Compound	Space group	Theory	ΔEf [eV/atom]	experiment
Ga8Ni3Y3	Cm	GGA-PBEsol	-0.61	-
CuTaO3	C2/m	r2SCAN meta-GGA	-2.28	-
cubic Laves phase Ir2Y	-	GGA-PBEsol	-0.79	formation enthalpy = -178.2 kJ/mol (powder, direct synthesis calorimetry at 1473 K)
V3ZnO7	Pnma	r²SCANh	-2.50	-
niobium monoxide	Pm-3m	r2SCAN meta-GGA	-2.22	formation enthalpy = -2.103 eV/atom (298 K)
Bi2Se3O10	C2/c	r²SCAN+rVV10	-1.06	-
LiCa2C3H	P4/mbm	r²SCAN+rVV10	-0.39	-
Ni9SiSb2	P4/mmm	r2SCAN meta-GGA	-0.19	-